Computed values

Q: What does PET-OMat-S (machine-learned potential) give for the lanthanum lutetium oxide LaLuO$_3$ in P3m1 (at 12 GPa) (remark: without LO-TO splitting)?
A: The highest zone-center phonon is 551 cm⁻¹.

Q: What does SevenNet-l3i5 (machine-learned potential) give for SnGeSiO$_6$ in P312?
A: The bulk modulus is 190 GPa.

Task: estimate the vdW-DF-C09 result for MgS in R3m (remark: without LO-TO splitting).
Answer: highest zone-center phonon 372 cm⁻¹
As measured, MgS (Fm-3m) has a highest zone-centre phonon of 240 cm⁻¹ (infrared spectroscopy).

Task: estimate the rev-vdW-DF2 result for the zirconium sulfide ZrS in P4/nmm (+0.8% biaxial strain in the (110) plane).
Answer: volume 18.1 Å³ per atom
Measurements on unstrained ZrS (P4/nmm) find a volume of 19.88 Å³/atom (diffraction).

Q: What does optB88-vdW give for perovskite KZnF$_3$ (at 20 GPa)?
A: The volume is 11.6 Å³ per atom.
When KZnF3 (Pm-3m) at ambient pressure is measured, the volume is 13.29 Å³/atom (diffraction).

Task: estimate the DFT (LDA) result for η-AuSn$_4$ in Ccce.
Answer: density of states within about 0.2 eV of the Fermi level 0.446 states/eV per atom

Task: estimate the HISS result for orthorhombic LaGaO3 in Pnma (+0.75% biaxial strain in the (001) plane).
Answer: theoretical smallest direct gap 6.469 eV
When unstrained LaGaO3 (orthorhombic perovskite, Pnma) is measured, the band gap is 4.4 eV.

Task: estimate the PET-OMat-S+D3(BJ) (machine-learned potential) result for the gallium aluminum arsenide Ga$_2$AlAs$_3$ in I-4m2 (at 1 GPa).
Answer: volume 22.6 Å³ per atom

Task: estimate the DFT-r2SCAN result for W$_3$VCN in Imm2.
Answer: volume 11.8 Å³ per atom

Task: estimate the DD-r²SCANH result for the cadmium nitride CdN$_6$ in C2 (at 5 GPa).
Answer: theoretical smallest direct gap 3.836 eV

Q: What does r²SCAN+D3(BJ) give for BSeF in P3m1?
A: The volume is 15.7 Å³ per atom.

Task: estimate the DFT-PBEsol result for the titanium gallium silicide TiGaSi in Cmcm (+1.2% biaxial strain in the (001) plane) (remark: without LO-TO splitting).
Answer: highest zone-center phonon 398 cm⁻¹